Computed values

When Ti2BN (111) [Cmcm] is calculated with r²SCAN, the workfunction is 3.60 eV. We ran r²SCAN on Nb7Mo2C8 [C2/m] and found that its elastic shear modulus is 164 GPa and its elastic modulus (E) is 407 GPa. We ran r2SCAN+U on Ni4Ta7VO24 (100) [P1] and found that its surface energy γ is 1.17 J/m2. We ran r²SCAN on Ag3F2 [P63/mmc] and found that its bulk modulus K is 88 GPa. When wurtzite BP (gap: HSE06, wavelength: 589, thickness: 500) is calculated with r2SCAN with independent particles and HSE06's gap, where absorption reaches 1 per μm (remark: by direct transitions alone, 2.14 eV above the indirect gap), the photon energy at α = 1 × 10⁴ cm⁻¹ is 3.84 eV. We ran r2SCANh on LiLa2AgO4 [P4/mmm] and found that its average volume per atom is 14.9 Å³/atom. We ran r²SCAN on a neutral vacancy on the Si sublattice (VSi) in 4H-SiC (Si-rich conditions) and found that its energy of formation is 7.61 eV. We ran r²SCAN on Heusler Pd2HfSn and found that its net spin moment is 0.00 μB per atom. We ran r2SCAN+U on SrMgVO5 [P212121] and found that its density is 3.88 g/cm^3 and its energy above the convex hull of competing phases is 131 meV per atom. We ran r²SCAN on the (001) surface of CsSrRu4Ge2As2 [P4/mmm] (another cut) and found that its surface energy γ is 0.57 J/m2. We ran r²SCAN on the (110) surface of ThPt3 [Pm-3m] and found that its workfunction is 4.20 eV. We ran r²SCAN on Ti2Pt3Al2Ge2 [P3m1] and found that its net spin moment is 0.00 μB per atom. We ran r²SCAN on Cu2WO4 [C2/c] and found that its average volume per atom is 12.2 Å³/atom. Experiment gives Cu2WO4 (P1) a volume of 12.58 Å³/atom (diffraction). We ran HSEsol on Cu12Cd6Ge5PoTe24 [C2] and found that its theoretical electronic band gap is 0.58 eV. When ordered In0.75Al0.25N [P3m1] is calculated with r²SCAN, the heat of formation is -0.39 eV/atom. We ran r²SCAN on fct CoPt (101) and found that its workfunction is 5.06 eV. When CsYCu2OI4 [Pmma] is calculated with GGA-PBEsol, the heat of formation is -1.33 eV/atom. We ran r2SCAN+rVV10 on CsTaWO5F2 [Cm] and found that its heat of formation is -2.91 eV/atom. When Mg6Hg2Ti4O7 [P-3m1] is calculated with r²SCAN, the net spin moment is 0.00 μB per atom. When RePt [Pmma] is calculated with r²SCAN, the net spin moment is 0.00 μB per atom. We ran r²SCAN on NaSn2I3Br2 [Cmcm] and found that its bulk modulus K is 12 GPa. We ran r²SCAN on ZnGeSe3 (210) [P2221] and found that its ionisation energy is 5.88 eV. We ran r²SCAN on Rh11PdIn20Ga4Te4 (301) [Amm2] (remark: on the Ga side of (301), C next to Rh, O to Ga and In) and found that its r2SCAN activation energy for CO2 dissociation from the gas phase is 0.59 eV, its DFT-r2SCAN reaction barrier for CO2 dissociation from the adsorbed molecular precursor is 0.77 eV, its ETS for CO2 dissociation in r2SCAN is 0.59 eV and its r2SCAN dissociative adsorption energy of CO2 (adjacent fragments) is -0.24 eV. We ran r2SCAN+rVV10 on IrSiTe [Pbca] and found that its density is 10.13 g/cm^3, its energy above the convex hull of competing phases is -52 meV per atom and its E_coh per atom is 5.53 eV/atom. We ran r²SCAN on TlSmSe2 [R-3m] and found that its average volume per atom is 30.2 Å³/atom. We ran r²SCAN on the (010) surface of Al4O2(BO4)(BO3) [Cmc21] and found that its ionisation energy is 7.82 eV. When a neutral vacancy on the Hf sublattice (VHf) in ScHf7Pt8Ge8 [F-43m] (Hf-rich conditions) is calculated with r²SCAN, the energy of formation is 4.71 eV. When LuReC2 (10-10) [P63/mmc] is calculated with r²SCAN, the surface energy γ is 2.49 J/m2. When Sr3SnO [P63/mmc] is calculated with HSE06, the theoretical direct gap Eg^dir is 0.66 eV and the theoretical Eg (with SOC) is 0.54 eV. We ran HSE06 on Al2HfSiSe4 [P-3m1] and found that its theoretical direct gap Eg^dir is 1.54 eV, its theoretical Eg (with SOC) is 0.63 eV, its density is 4.40 g/cm^3 and its energy above the convex hull of competing phases is 34 meV per atom. We ran r²SCAN on MgHfAs2 [P3m1] and found that its elastic shear modulus is 20 GPa and its elastic modulus (E) is 55 GPa. We ran HSE06 on BiAlS3 [Ama2] and found that its theoretical direct gap Eg^dir is 2.93 eV and its theoretical Eg (with SOC) is 2.03 eV.